We ran r2SCAN+D3(BJ)-ATM on a neutral missing Si atom in SnSiO4 (space group C2221) (24-atom cell) and found that its M_tot per cell is 4 μB and its largest local magnetic moment (spin contribution) is 1.112 μB. We ran GGA-PBEsol on Fe2O3 (space group R-3c) and found that its cell parameter a is 4.698 Å and its c-axis lattice parameter is 13.19 Å. When Cl substituting for Se in 1T-PtSe2 (space group P-3m1) (under -1.5% of biaxial strain in the (0001) plane, 1 in 18) is calculated with PBE+D3(BJ), the cell parameter a is 3.715 Å, the c-axis lattice parameter is 4.966 Å, the average distance from the dopant site to its 3 nearest neighbors is 2.583 Å and the ΔV_atom/V_atom is 0.660 %. We ran GGA-PBEsol on the (001) surface of stishovite (SiO2) (space group P42/mnm) (6.7 Å film) and found that its mean distance to the closest neighbouring atom is 1.707 Å, its film thickness measured between the outermost atomic centers is 5.613 Å and its closest atom–atom distance is 1.661 Å. When the (111) surface of L12 Fe3Pt (space group Pm-3m) (6.4 Å film) is calculated with MACE-MPA-0 (machine-learned potential), the surface energy per unit area is 1.78 J m⁻². When a neutral missing Nb atom in NbTiS4 (space group P-6m2) (24-atom cell) is calculated with r2SCAN+D3(BJ), the mean outward NN displacement Δr around the defect is 0.074 Å and the maximum atomic displacement in the host lattice is 0.088 Å. When Rb4STe (space group R-3m) is calculated with r2SCAN meta-GGA, the theoretical width of the largest electronic gap close to EF is 2.159 eV and the theoretical highest occupied to lowest unoccupied eigenvalue gap is 2.159 eV. When Fe3Sn (space group P63/mmc) is calculated with GGA-PBE, the density of electronic states g(E) within roughly 0.2 eV on either side of the Fermi level is 0.624 states/eV per atom, the spin polarization P close to the Fermi level is -5.80 % and the largest local magnetic moment (spin contribution) is 2.232 μB. Experimentally, Fe3Sn (P63/mmc) has an ordered moment of 2.2 μB (for Fe, saturation magnetisation). We ran GGA-PBEsol on the (10-10) surface of MgScPtSi (space group P63mc) (11.2 Å film) and found that its work function φ is 3.34 eV. When the (11-20) surface of 2H-SiC (9.2 Å film, hydrogen-capped) is calculated with r2SCAN+D4, the valence band maximum below the vacuum level is 5.26 eV. We ran GGA-PBE on cubic antiperovskite Ca3GeO and found that its mean atomic volume is 21.2 Å³ per atom. As measured, it has a volume of 21.14 Å³/atom (diffraction). We ran HSE06 hybrid DFT on the (100) surface of rutile TiO2 (11.5 Å film) and found that its theoretical energy gap is 3.59 eV. When bulk TiO2 (rutile, P42/mnm) is measured, the band gap is 3.0 eV (bulk). When a neutral Al vacancy (next to 8 Al, 1 Nb, 2 Ta and 1 Ti) in TiTaNbAl9 (space group Fmm2) (36-atom cell) is calculated with r2SCAN meta-GGA, the density of electronic states g(E) within roughly 0.4 eV on either side of the Fermi level is 0.353 states/eV per atom. When YBiSSe2 (space group R3m) is calculated with PBE+D3(BJ), the E_f is -1.23 eV atom⁻¹. We ran GGA-PBE on K3CO3F (space group R-3c) and found that its cell parameter a is 7.584 Å and its c-axis lattice parameter is 16.45 Å. In experiments on it, a = 7.418, c = 16.392 Å. When Hf2TiSe4Te2 (space group P3m1) is calculated with r2SCAN+D3(BJ) (remark: doubtful), the density of electronic states g(E) within roughly 0.4 eV on either side of the Fermi level is 0.176 states/eV per atom. When the (11-20) surface of NiCu (space group P-6m2) (3.7 Å film) is calculated with SevenNet-0 (machine-learned potential), the surface energy per unit area is 1.91 J m⁻². When the (11-20) surface of Cd5S3Se2 (space group R-3m) (5.9 Å film) is calculated with MACE-MPA-0 (machine-learned potential), the surface energy per unit area is 0.52 J m⁻². When a Sc-on-Zr substitution in HfZrNbN3 (space group C2) (1 in 5) is calculated with GGA-PBE, the cell parameter a is 5.515 Å, the unit-cell edge length b is 9.617 Å, the c-axis lattice parameter is 3.194 Å, the average distance from the dopant site to its 6 nearest neighbors is 2.242 Å and the ΔV_atom/V_atom is -0.531 %. We ran HSE06@PBE on the (11-20) surface of Ga2S3 (space group R-3c) (6.2 Å film) and found that its theoretical minimum vertical band gap is 2.140 eV. Experimentally, bulk Ga2S3 (Cc) has a band gap of 3.4 eV. We ran DFT-LDA on a neutral missing Rb atom in RbKH2 (space group R-3m) (28-atom cell) and found that its M_tot per cell is 0.989 μB and its largest local magnetic moment (spin contribution) is 0.040 μB. When Mg2Zn2CdO5 (space group Cm) is calculated with GGA-PBEsol, the E_f is -1.87 eV atom⁻¹. When a Zn-on-Ni substitution in PtNiGe (space group I-4m2) (12.5% Zn) is calculated with revPBE, the density of electronic states g(E) within roughly 0.4 eV on either side of the Fermi level is 0.388 states/eV per atom. When the (100) surface of PtNiSi (space group I-4m2) (3.9 Å film) is calculated with GGA-PBE, the density of electronic states g(E) within roughly 0.2 eV on either side of the Fermi level is 0.525 states/eV per atom.